DFT results

| Formula | Symmetry | Case | Method | Calculated band gap [eV] | lab value |
|---|---|---|---|---|---|
| ordered Ga1.5Al0.5O3 | Cm, #8 | under an applied pressure of 2.5 GPa | rVV10 | 2.42 | Ga1.5Al0.5O3 (alloy, monoclinic beta, C2/m): band gap 5.15 eV (film, XPS energy loss onset) |
| ZrSiC2 | P63mc, #186 | - | HSE06@PBE | 1.34 | - |